{"formula": "Fe₂Au₃Ge", "sg": "P6₃/mmc", "xc": "PBEsol", "density [g cm⁻³]": 12.80, "mean nearest-neighbor separation [Å]": 2.481, "unit cell dimension a [Å]": 5.539, "unit-cell edge length c [Å]": 7.570, "mean bond length between the Au site and its 12 nearest neighbours [Å]": 2.851}
{"formula": "YLiGa", "sg": "C2/m", "xc": "r2SCAN", "theoretical band gap Eg [eV]": 0.0}
{"formula": "LaPt₄CuGa₂", "sg": "R3̄m", "xc": "r2SCAN", "density of states N(E) averaged over approximately EF ± 0.2 eV [states/eV per atom]": 0.363}
{"formula": "V₂Pt₂S₆TeSe", "sg": "Cm", "xc": "r2SCAN", "remark": "doubtful: it includes the strain energy of another functional's geometry", "heat of formation [eV per atom]": -0.6}
{"formula": "zinc cyanamide", "sg": "P6₃/mmc", "xc": "RPA@r²SCAN", "heat of formation [eV per atom]": 0.0}
{"formula": "Pb₂ZnO₂Cl₂", "sg": "C2/m", "case": "+3% biaxial strain in the (001) plane, other dimensions held", "xc": "HSE06", "theoretical minimum direct band gap [eV]": 3.589}
{"formula": "Tl₂BiO₅", "sg": "C2/c", "case": "-1.5% uniaxial strain along [100]", "xc": "MACE-MPA-0 (machine-learned potential)", "mean atomic volume [Å³/atom]": 16}
{"formula": "C₆H₁₆O₄P₂", "sg": "P1̄", "case": "at 8 GPa", "xc": "rVV10", "remark": "doubtful", "harmonic average of the effective mass of holes over crystal directions [m0]": 1.446}
{"formula": "PtAgCu₆", "sg": "P4/mmm", "xc": "PBEsol", "mean atomic volume [Å³/atom]": 13}
{"formula": "HfPdNi₂Si₄", "sg": "Pm", "xc": "LDA", "density of states N(E) averaged over approximately EF ± 0.2 eV [states/eV per atom]": 0.432}
{"formula": "W2Pd2AgAu", "sg": "Imma", "case": "at 12 GPa", "xc": "r2SCAN", "mean atomic volume [Å³/atom]": 15}
{"formula": "LaScPtFeZn4", "sg": "Amm2", "xc": "r²SCAN+rVV10", "heat of formation [eV per atom]": -0.3}
{"formula": "SnSi4O9", "sg": "C2", "xc": "BLYP", "remark": "doubtful", "harmonic average of the effective mass of holes over crystal directions [m0]": 4.118}
{"formula": "Hf3Sn", "sg": "Pm-3n", "case": "on the lattice of Nb3Sn", "xc": "OFR2", "density of states N(E) averaged over approximately EF ± 0.2 eV [states/eV per atom]": 1.042}
{"formula": "Pt3FeNi4", "sg": "Pmm2", "xc": "AM05", "remark": "doubtful: it includes the strain energy of another functional's geometry", "heat of formation [eV per atom]": -0.1}
{"formula": "BaAg₂MnSe₄", "sg": "I222", "xc": "PBEsol+DMFT", "max. long-lived d moment (PM state) [μ_B]": 3.915, "largest instantaneous d-electron local moment [μ_B]": 4.066}
{"formula": "HfTaZr", "sg": "P3m1", "xc": "PET-MAD-S 1.6 (machine-learned potential)", "heat of formation [eV per atom]": 0.1}
{"formula": "MoPdS₄", "sg": "P2₁/c", "xc": "PBEsol", "compression modulus [GPa]": 136}
{"formula": "C₂H₆Hg", "sg": "P2₁/c", "case": "at 0.5 GPa", "xc": "r²SCAN+D3(BJ)", "theoretical band gap Eg [eV]": 4.6}
{"formula": "C₂₂H₁₂N₂O₂S", "sg": "P1̄", "case": "at 4 GPa", "xc": "optB88-vdW", "harmonic average of the effective mass of holes over crystal directions [m0]": 2.939}
{"formula": "germanium diselenide", "sg": "Pa3̄", "xc": "rev-vdW-DF2", "heat of formation [eV per atom]": -0.1, "observed": "GeSe2 (P21/c): formation enthalpy = -102 kJ/mol, or -0.353 eV per atom (by combustion calorimetry in fluorine)"}
{"formula": "Ti₅Mo₆Cu", "sg": "Immm", "xc": "EAM (force field)", "isotropic shear modulus μ (Hill approximation) [GPa]": 84.90, "Hill-averaged Young's modulus [GPa]": 218.7, "ν (Hill average)": 0.288, "polycrystalline longitudinal sound velocity [km s⁻¹]": 6.136, "transverse elastic wave velocity in the polycrystal [km s⁻¹]": 3.347, "Debye temperature derived from elastic moduli [K]": 440.7}
{"formula": "Na2TlPS4", "sg": "I-42m", "xc": "MS2", "heat of formation [eV per atom]": -0.8}
{"formula": "Hg₄CdSe₂Te₃", "sg": "R3m", "xc": "MACE-MPA-0 (machine-learned potential)", "mean atomic volume [Å³/atom]": 34}
{"formula": "Cr₇Sn", "sg": "I4/mmm", "xc": "PBEsol+DMFT", "max. long-lived d moment (PM state) [μ_B]": 0.390, "largest instantaneous d-electron local moment [μ_B]": 2.050, "mass enhancement m*/m": 1.418}
{"formula": "W₂CoAg", "sg": "Pmm2", "xc": "LDA", "density of states N(E) averaged over approximately EF ± 0.2 eV [states/eV per atom]": 0.841, "average vF [10⁵ m/s]": 3.222}
{"formula": "CH₈N₄O₄Te", "sg": "P1̄", "case": "+2% biaxial strain in the (100) plane", "xc": "r²SCAN+D3(BJ)", "theoretical band gap Eg [eV]": 3.3}
{"formula": "Zn₃GeS₄", "sg": "Pmm2", "xc": "HSE06", "theoretical band gap Eg [eV]": 1.7}
{"formula": "double perovskite Ca₂LaNbO₆", "case": "+1% uniaxial strain along [001], other dimensions held", "xc": "PBEsol", "remark": "doubtful", "harmonic average of the effective mass of holes over crystal directions [m0]": 3.435}
{"formula": "VHf₂TaSi₄", "sg": "Pmmm", "xc": "r²SCAN+rVV10", "remark": "doubtful: it includes the strain energy of another functional's geometry", "heat of formation [eV per atom]": -0.3}
{"formula": "CdHg₄Se₃STe", "sg": "C222₁", "case": "+2% biaxial strain in the (010) plane, other dimensions held", "xc": "HSEsol", "theoretical band gap Eg [eV]": 0.0}
{"formula": "Cd₅OSe₄", "sg": "I4̄m2", "case": "on the lattice of Cd5OS4", "xc": "PBEsol", "theoretical band gap Eg [eV]": 0.4}